Computed values

- rhombohedral Co4GeSi3 in R3: MS2 calculated bandgap energy 0.00 eV
- rhombohedral BiNa2SbO6 in R3, +2% biaxial strain parallel to (0001): HSE06@PBE calculated bandgap energy 2.55 eV
- orthorhombic NaPAsI in Pmm2, cell parameters taken from AgPAsI: HSEsol calculated bandgap energy 0.00 eV
- Pd2NiB3 in Cmcm, +3% uniaxial strain along [010], other dimensions held: PBE calculated bandgap energy 0.00 eV
- cubic CuAg3I4 in P-43m, +2.4% biaxial strain parallel to (110): PBE+D3(BJ) calculated bandgap energy 1.02 eV
- Si7C in P3m1, +1.6% uniaxial strain along [11-20]: r2SCAN calculated bandgap energy 0.00 eV
- Ti3Co3GeSi2 in P-6, +2.4% uniaxial strain along [1-100]: LDA calculated bandgap energy 0.00 eV
- scheelite-type yttrium orthovanadate in I4_1/a: PW91 calculated bandgap energy 2.68 eV [expt.: YVO4 (I41/amd): band gap = 3.8 eV]
- demicheleite-(Br) (BiSBr) in Pnma, +1.5% biaxial strain in the (100) plane: HSE06@PBE calculated bandgap energy 2.55 eV [expt.: unstrained BiSBr (Pnma): optical gap = 1.96 eV (optical absorption)]
- hexagonal TaWS4 in P-6m2, at a pressure of 1.5 GPa: rev-vdW-DF2 calculated bandgap energy 0.00 eV
- Ba2ZrTiO6 in P4/mmm, -1.5% biaxial strain in the (110) plane: PBE calculated bandgap energy 2.20 eV [expt.: unstrained Ba2ZrTiO6 (alloy, Pm-3m): band gap = 3.3 eV (diffuse reflectance)]
- stannite silver zinc tin sulfide: PBE calculated bandgap energy 0.23 eV